DFT results

CrLiS$_{2}$ in C2/m (at 6 GPa) was studied in GGA-PBEsol, where its average volume per atom equals 13.9 A^3/atom. In experiments on CrLiS2 (P-3m1) at ambient pressure, the volume is 15.57 Å³/atom (diffraction).

Within GGA-PBEsol, Sn$_{2}$Nb in I4/mmm is found to have an average volume per atom of 20.3 A^3/atom. In experiments on Sn2Nb (Fddd), the volume is 22.12 Å³/atom (diffraction).

Within HSE06 hybrid DFT, Mg5TeSe4 in Immm (+1% biaxial strain in the (100) plane) is found to have an average volume per atom of 21.8 A^3/atom.

Within MACE-MPA-0 (machine-learned potential), Pd$_{5}$Pt$_{2}$ in C2/m is found to have an average volume per atom of 15.4 A^3/atom.

Within HSE06+D3, ordered GaTe$_{0.5}$S$_{0.5}$ in P$\bar{3}$m1 is found to have an average volume per atom of 26.3 A^3/atom.

Within r2SCAN meta-GGA, TaNb$_{2}$TiC$_{4}$ in P2/m is found to have an average volume per atom of 11.0 A^3/atom.

Within HSE06 hybrid DFT, ordered CuGa$_{0.5}$Al$_{0.5}$S$_{2}$ in C2 is found to have an average volume per atom of 18.8 A^3/atom.

ordered CuInTe$_{1.5}$S$_{0.5}$ in C2 (+1.6% uniaxial strain along [001]) was studied in PET-OMat-S (machine-learned potential), where its average volume per atom equals 28.6 A^3/atom.

Cu$_{4}$AgIr$_{3}$ in Cm (+1% biaxial strain in the (001) plane) was studied in GGA-PBEsol, where its average volume per atom equals 13.4 A^3/atom.

SnCr$_{2}$NiO$_{6}$ in R3 (+0.75% biaxial strain in the (11-20) plane) was studied in SevenNet-l3i5 (machine-learned potential), where its average volume per atom equals 11.0 A^3/atom.

Co$_{5}$Mo in Cmmm (+3% biaxial strain in the (100) plane) was studied in GGA-PBEsol, where its average volume per atom equals 11.1 A^3/atom.

Within GGA-PBEsol, Ba5Hf4O13 in I4/mmm (+2% uniaxial strain along [001]) is found to have an average volume per atom of 15.1 A^3/atom.

Sn$_{2}$PbBaO$_{6}$ in Amm2 (+0.5% biaxial strain in the (001) plane) was studied in GGA-PBEsol, where its average volume per atom equals 14.0 A^3/atom.

Within GGA-PBEsol, BiCu$_{3}$Se$_{4}$ in I$\bar{4}$2m is found to have an average volume per atom of 22.8 A^3/atom.

GaIrRuCr in R3m (+2% uniaxial strain along [1-100]) was studied in r2SCAN meta-GGA, where its average volume per atom equals 13.6 A^3/atom.

W$_{3}$TaSe$_{8}$ in P$\bar{6}$m2 (+0.8% biaxial strain in the (0001) plane) was studied in r2SCAN+rVV10, where its average volume per atom equals 21.4 A^3/atom.

InGa3BAs5 in R3m (at 8 GPa) was studied in PET-OMAD-S (machine-learned potential), where its average volume per atom equals 19.9 A^3/atom.

EuMg2Au2 in I4/mmm was studied in r2SCAN meta-GGA, where its average volume per atom equals 22.8 A^3/atom.

ordered Sn$_{0.2}$Ge$_{0.8}$Se in C2/m was studied in GGA-PBEsol, where its average volume per atom equals 22.4 A^3/atom.

Within r2SCAN meta-GGA, Sn$_{2}$LaNaO$_{6}$ in P4/mmm is found to have an average volume per atom of 13.2 A^3/atom.

Within r2SCAN meta-GGA, SiSe$_{2}$ in C2/c is found to have an average volume per atom of 26.1 A^3/atom. When SiSe2 (Ibam) is measured, the volume is 28.25 Å³/atom (diffraction).

Zn$_{2}$Pb$_{3}$STe$_{4}$ in R3m (at 3 GPa) was studied in r2SCAN meta-GGA, where its average volume per atom equals 27.3 A^3/atom.

Al$_{3}$CoRu$_{2}$ in Cmmm was studied in r2SCAN meta-GGA, where its average volume per atom equals 12.7 A^3/atom.

Al$_{4}$YLaCa$_{2}$Si$_{4}$ in C2/m was studied in MACE-MPA-0 (machine-learned potential), where its average volume per atom equals 22.2 A^3/atom.